DFT results

cubic thallium vanadium sulfide (space group I-43m) was studied in revPBE+D3, where its ΔH_f equals -0.60 eV atom⁻¹.
Within PBEsol, fluorite cadmium difluoride is found to have a ΔH_f of -2.17 eV atom⁻¹. In the lab, CdF2 (Fm-3m) shows a formation enthalpy of -700.4 kJ/mol (298 K, fluorine bomb calorimetry).
Heusler Co2MnSi (space group Fm-3m) was studied in r²SCAN, where its ΔH_f equals -0.48 eV atom⁻¹. In experiments on it, the formation enthalpy is -169.6 kJ/mol (powder, 298 K, high-temperature direct synthesis calorimetry).
tetragonal yttrium chromate(V) (space group I4_1/amd) was studied in rVV10, where its ΔH_f equals -2.83 eV atom⁻¹.
Within revPBE, C15 NbCo2 (space group Fd-3m) is found to have a ΔH_f of -0.14 eV atom⁻¹. Experiment gives NbCo2 (Fd-3m) a formation enthalpy of -13.7 kcal/mol (298 K).
α-potassium acid fluoride was studied in optB86b-vdW, where its ΔH_f equals -2.38 eV atom⁻¹. As measured, it has a formation enthalpy of -927.8 kJ/mol (298.15 K, evaluated thermochemical table).
tetragonal Ce1 Co1 In5 (space group P4/mmm) was studied in LDA, where its ΔH_f equals -0.30 eV atom⁻¹.
orthorhombic zinc silicon nitride (space group Pna2_1) was studied in PBEsol, where its ΔH_f equals -0.90 eV atom⁻¹.
Within B3LYP, hexagonal La1 Os2 (space group P6_3/mmc) is found to have a ΔH_f of -0.15 eV atom⁻¹.
Within BEEF-vdW, orthorhombic Na1 O3 Os1 (space group Pnma) is found to have a ΔH_f of -1.26 eV atom⁻¹.
Within RPBE, monoclinic Pt3 Ta1 (space group P2_1/m) is found to have a ΔH_f of -0.71 eV atom⁻¹.
Within RPBE, skutterudite EuRu4Sb12 is found to have a ΔH_f of -0.28 eV atom⁻¹.
Within revPBE+D3, L12 PdCu3 (space group Pm-3m) is found to have a ΔH_f of -0.09 eV atom⁻¹.
CaFe4Sb12 (space group Im-3) was studied in PBEsol, where its ΔH_f equals -0.20 eV atom⁻¹.
Within vdW-DF2, beta-HfB2O5 is found to have a ΔH_f of -3.01 eV atom⁻¹.
Within HSEsol, tetragonal LB4 (space group I4_1cd) is found to have a ΔH_f of -2.59 eV atom⁻¹. As measured, it has a formation enthalpy of -804 kcal/mol (298 K).
orthorhombic O20 P5 Rb3 Ti3 (space group Pca2_1) was studied in BLYP, where its ΔH_f equals -2.57 eV atom⁻¹.
CdP4 (space group P21/c) was studied in HSE06+D3, where its ΔH_f equals -0.12 eV atom⁻¹.
beta-AgI (space group P63mc) was studied in optB86b-vdW, where its ΔH_f equals -0.16 eV atom⁻¹. As measured, it has a formation enthalpy of -62 kJ/mol (at 298 K, from a thermochemical table).
α-strontium metasilicate was studied in LAK, where its ΔH_f equals -3.26 eV atom⁻¹. Experiment gives SrSiO3 (C2/c) a formation enthalpy of -1601 kJ/mol (298 K).
monoclinic indium tribromide (space group C2/m) was studied in HSE06+D3, where its ΔH_f equals -0.95 eV atom⁻¹. In experiments on InBr3 (C2/m), the formation enthalpy is -1.05 eV/atom (298 K).
Within r2SCAN+D3, helvite (Be3Mn4Si3O12S) (remark: D3 may have made this false) is found to have a ΔH_f of -2.63 eV atom⁻¹.
monoclinic NiSO4·H2O (space group C2/c) was studied in r2SCAN0, where its ΔH_f equals -1.54 eV atom⁻¹.
Within r2SCAN0, orthorhombic I3 K1 O13 V2 (space group Ima2) is found to have a ΔH_f of -1.20 eV atom⁻¹.
D022 TaAl3 (space group I4/mmm) was studied in PBE0, where its ΔH_f equals -0.44 eV atom⁻¹. Measurements on TaAl3 (I4/mmm) find a formation enthalpy of -95.3 kJ/mol, or -0.247 eV/atom (298 K, Knudsen effusion mass spectrometry).
rhombohedral indium trifluoride (space group R-3c) was studied in MACE-MPA-0 (a learned potential that was trained on PBE), at its own relaxed structure and not DFT's, where its ΔH_f equals -2.49 eV atom⁻¹. In the lab, InF3 (R-3c) shows a formation enthalpy of -1189 kJ/mol, or -3.081 eV/atom.
Within HSE06, tetragonal Ge1 Li2 Pb1 S4 (space group I-42m) is found to have a ΔH_f of -0.89 eV atom⁻¹.
Ca10Ge16B6O51 (space group Pba2) was studied in PBE0, where its ΔH_f equals -2.32 eV atom⁻¹.
Ni3P (space group I-4) was studied in rev-vdW-DF2, where its ΔH_f equals -0.44 eV atom⁻¹. As measured, Ni3P (I-4) has a formation enthalpy of -50.2 kcal/mol (298 K).
Within r2SCANh, monoclinic copper monoxide (space group C2/c) (remark: it relaxed far from the starting structure) is found to have a ΔH_f of -0.82 eV atom⁻¹. As measured, it has a formation enthalpy of -157 kJ/mol (298 K).
Within LDA, skutterudite iridium triantimonide is found to have a ΔH_f of -0.34 eV atom⁻¹. Experiment gives it a formation enthalpy of -182 kJ/mol (powder, high-temperature direct synthesis calorimetry).
Within optB86b-vdW, orthorhombic C2 Lu1 Ni1 (space group Amm2) is found to have a ΔH_f of -0.38 eV atom⁻¹.